Computed values

WMoO5 (C2/m, monoclinic), ordered, space group C2/m, 71% unlike pairs
functional: PBEsol
formation energy from the elements: -2.09 eV per atom

BaHgPb (C2/m)
functional: PBE
mean density of states in a window of roughly ±0.2 eV centred on EF: 0.256 states/eV per atom

Ag2LiScF6 (Fm-3m, cubic), pressure: 6 GPa
functional: MACE-MPA-0 (machine-learned potential)
polycrystalline shear modulus in the Voigt-Reuss-Hill approximation: 32.31 GPa
Young's modulus E in the Hill approximation: 86.14 GPa
elastic stiffness constant C11: 138.2 GPa
elastic stiffness constant C12: 59.97 GPa
elastic stiffness constant C44: 28.44 GPa
Poisson's ratio from the Hill-averaged bulk and shear moduli: 0.333

beta-quartz SiO2, +3% (0001) biaxial strain
functional: PET-MAD-S 1.6 (machine-learned potential)
E(ε) − E(0): 10.97 meV per atom
⟨σ∥⟩ (tension positive): 4.337 GPa

Fe2SeTe (Pmmn, orthorhombic), ε_[001] = -1.6%, uniaxial
functional: PBEsol
lattice constant a: 3.895 Å
b lattice parameter: 4.949 Å
lattice constant c: 6.565 Å
mass density: 8.352 g/cc
average nearest-neighbor distance: 2.467 Å
shortest Se–X distance (X in the first shell): 2.423 Å

PbFCl-type CaHBr, -1% (001) biaxial strain
functional: revPBE+D3(BJ)
remark: doubtful: it relaxed to a cell whose proportions differ from the given one's by over 8%
E(ε) − E(0): 0.663 meV per atom
⟨σ∥⟩ (tension positive): -0.579 GPa

Ge2Si3 (C2/m, monoclinic)
functional: HSE06
computed band-gap energy: 1.00 eV

Y2ScInN4 (C2/m)
functional: PBEsol
effective mass of electrons: 0.37 m0

K4InTaCl12 (R-3m, rhombohedral), +3% (0001) biaxial strain
functional: PBEsol
lattice constant a: 7.255 Å
lattice constant c: 34.53 Å
mass density: 2.777 g/cc
average nearest-neighbor distance: 2.593 Å
shortest Ta–X distance (X in the first shell): 2.357 Å
maximum distance from Ta to its first-shell neighbors: 2.357 Å

HfTiN2 (R3m, rhombohedral)
functional: PET-MAD-S 1.6 (machine-learned potential)
wavenumber of the lowest-lying optical phonon at the Brillouin zone centre (negative if imaginary): 136.6 1/cm

ZrTiO4 (P21/m, monoclinic)
functional: MACE-MPA-0 (machine-learned potential)
average volume per atom: 11.4 A^3/atom

LiPd2Sn (Fm-3m, cubic)
functional: r2SCAN
mean density of states in a window of roughly ±0.2 eV centred on EF: 0.378 states/eV per atom
Fermi velocity averaged over the Fermi surface: 9.233 10⁵ m/s

ScInAl2As4 (I4/mmm, tetragonal)
functional: r2SCAN
mean density of states in a window of roughly ±0.2 eV centred on EF: 0.334 states/eV per atom

CuAu-ordered InGaSb2 (P-4m2), +2.4% uniaxial strain along [100], other dimensions held
functional: PBE
wavenumber of the lowest-lying optical phonon at the Brillouin zone centre (negative if imaginary): 47.99 1/cm

TaNb4P5 (P-6m2, hexagonal)
functional: PET-MAD-S 1.6 (machine-learned potential)
average volume per atom: 15.9 A^3/atom

BN (P63/mmc, hexagonal)
functional: LDA
average volume per atom: 8.6 A^3/atom
observed: volume 9.04 Å³/atom (diffraction)

CoCrS2Br2, 2D sheet, ε_biax = +0.5% in plane
functional: PBE
highest spin moment of any atom: 2.665 Bohr magnetons
E(ε) − E(0): 0.360 meV per atom
average in-plane stress σ2D (+ tensile, − compressive): 0.543 N/m

B1 AlN
functional: PBE
average volume per atom: 8.4 A^3/atom
observed: AlN (P63mc): volume 10.43 Å³/atom (diffraction)

Zn3S2Se (Cm, monoclinic), ε_[100] = -1.6%, uniaxial
functional: Stillinger-Weber (force field)
average volume per atom: 20.9 A^3/atom

SnSiO4 (R-3m, rhombohedral), pressure: 4 GPa
functional: r²SCAN+rVV10
effective mass of electrons: 0.59 m0

CoNi2Fe (I-4m2, tetragonal)
functional: PBEsol
magnetic moment: 1.35 μ_B/atom

SnSi2O6 (C2, monoclinic), +2.4% (100) biaxial strain
functional: rigid-ion Morse (force field)
remark: doubtful: it relaxed to a cell whose proportions differ from the given one's by over 8%
E(ε) − E(0): 2.288 meV per atom
⟨σ∥⟩ (tension positive): 0.957 GPa

MnCo2NiAl4 (Cmmm, orthorhombic)
functional: PW91
magnetic moment: 0.09 μ_B/atom

SiGe (I-4m2, tetragonal)
functional: PBEsol
lattice constant a: 4.919 Å
lattice constant c: 2.751 Å
mass density: 5.025 g/cc
average nearest-neighbor distance: 2.554 Å